Computed values

Q: What does r2SCAN+rVV10 give for HgF₂ (space group P6₃mc)?
A: The net magnetic moment μ is 0.00 μB per atom.

Q: What does HSEsol give for Sc24GeTe12S23 (space group Pmm2)?
A: The V/N is 24.4 A^3/atom.

Task: estimate the r2SCAN result for Nb₂Au₂C(0001) (space group P3̄m1).
Answer: surface energy σ 0.98 J m-2

Task: estimate the r2SCAN result for NiHf3S6 (space group P21/m).
Answer: modulus of rigidity (G) 41 GPa and modulus of elasticity in tension 101 GPa

Task: estimate the r2SCAN result for RuTa₄Te₄ (space group Ibam).
Answer: formation enthalpy -0.39 eV/atom

Q: What does G0W0@r2SCAN give for In₂O₃ (space group P3̄)?
A: The bandgap calculated with G0W0 is 2.68 eV.
Experimentally, In2O3 (cubic, Ia-3) has a band gap of 2.8 eV (direct).

Task: estimate the r2SCAN+rVV10 result for GaTaMo₂Te₃ (space group P2₁/m).
Answer: mass density 7.88 g/cm^3, energy relative to the most stable decomposition products 142 meV atom⁻¹ and atomisation energy per atom 4.62 eV/atom

Q: What does r2SCAN give for LiSr₁₅(O₂)₁₆(001) (space group P1) (remark: may be polar)?
A: The surface energy σ is 0.44 J m-2.

Task: estimate the HSE06 result for Zn₂AuAlTe₄ (space group I4̄2m).
Answer: calculated direct gap Eg^dir 1.67 eV

Task: estimate the r2SCAN result for Sr₄CeO₆(112̄0) (space group R3̄c).
Answer: surface energy σ 0.72 J m-2

Task: estimate the r2SCAN result for Hf₄AsN₄Te(111) (space group P2/m).
Answer: work function Φ 4.82 eV

Q: What does r2SCAN+rVV10 give for the (11-1) surface of Cu2HgGeTe2Se2 (space group C2)?
A: The surface energy σ is 0.51 J m-2.

Q: What does RPBE give for NiPd₂Te₂(001) (space group C2)?
A: The ΔE_O (RPBE) is 2.08 eV, the DFT-RPBE OOH adsorption energy is 4.36 eV and the RPBE-calculated ΔE_ads(O) − ΔE_ads(OOH) is -2.28 eV.

Task: estimate the r2SCAN result for the (110) surface of BaAl3 (space group Cmcm).
Answer: surface energy σ 0.69 J m-2

Q: What does r2SCAN+rVV10 give for ZnInO(PO₄) (space group Pnnm)?
A: The net magnetic moment μ is 0.00 μB per atom.

Task: estimate the r2SCAN result for BaLaNd₃Au₄ (space group Pmmn).
Answer: mass density 9.05 g/cm^3, energy relative to the most stable decomposition products 33 meV atom⁻¹ and density of states at the Fermi level 0.83 per eV per atom

Q: What does r2SCAN give for ZrZnGa₂ (space group I4/mmm)?
A: The calculated energy band gap is 0.00 eV.

Task: estimate the r2SCAN result for Y₂Po₂O₇ (space group Fd3̄m).
Answer: bulk modulus 149 GPa

Q: What does r2SCAN give for VW₄Sb (space group P4/nmm)?
A: The net magnetic moment μ is 0.00 μB per atom.

Q: What does r2SCAN+rVV10 give for the (001) surface of Ta8Nb8InSe6S (space group Pmm2)?
A: The surface energy σ is 0.38 J m-2.

Task: estimate the r2SCAN result for CuNi₂Se₆ (space group Pnnm).
Answer: net magnetic moment μ 0.00 μB per atom

Task: estimate the r2SCAN result for CuF₃ (space group R3̄c).
Answer: elongation of the Wulff polyhedron 1.04, equilibrium crystal shape (ECS) flatness 1, largest {hkl} Wulff area fraction 47 %, area-weighted mean surface energy from the Wulff construction 0.88 J m-2, formation energy E_f of 5 nm NPs -1.584 eV/atom and sphericity of the Wulff shape 0.93

Q: What does r2SCAN give for Co4Al5Si (space group C2/m)?
A: The mean formation energy of a set of vacancies is 1.42 eV.

Task: estimate the PBEsol result for KZr₄N₅ (space group R3̄m).
Answer: net magnetic moment μ 0.00 μB per atom

Q: What does r2SCAN give for PdTi₄Te₈ (space group P3̄m1)?
A: The mass density is 6.29 g/cm^3, the energy relative to the most stable decomposition products is 76 meV atom⁻¹, the atomisation energy per atom is 3.87 eV/atom and the density of states at the Fermi level is 0.69 per eV per atom.

Q: What does r2SCAN give for La₉B₃C₆I₅(001) (space group Pmmn) (remark: on (001), next to La)?
A: The dissociation barrier of adsorbed CH₄ (r2SCAN) is 1.03 eV, the DFT-r2SCAN reaction barrier for CH₄ dissociation starting from the free molecule and clean surface is 0.85 eV, the r2SCAN energy of CH₄ fragments coadsorbed on neighboring sites is -0.57 eV and the r2SCAN transition-state energy for CH₄ dissociation is 0.85 eV.

Q: What does LDA give for the (132) surface of Zr5In12Sn3 (space group I4/m)?
A: The surface energy σ is 1.06 J m-2.

Task: estimate the HSE06 result for β-Bi₂O₃.
Answer: calculated direct gap Eg^dir 2.66 eV and calculated E_gap with SO coupling 2.47 eV
Experiment gives it a band gap of 2.58 eV (β, tetragonal) and an optical gap of 2.27 eV (from a Tauc plot for an indirect gap, at an unstated temperature, by diffuse reflectance, on a powder).

Task: estimate the r2SCAN result for Hf2Zr2Hg2CN2 (space group P-3m1).
Answer: formation enthalpy -1.18 eV/atom

Task: estimate the r2SCAN result for RbHf₂SbS₆ (space group C2/m).
Answer: formation enthalpy -1.45 eV/atom

Task: estimate the r2SCAN result for Cu₃Pt₃Ru₄Ir₂O₂₄ (space group Immm).
Answer: calculated energy band gap 0.00 eV

Q: What does r2SCAN give for Na2VO3 (space group Cmc21)?
A: The bulk modulus is 53 GPa.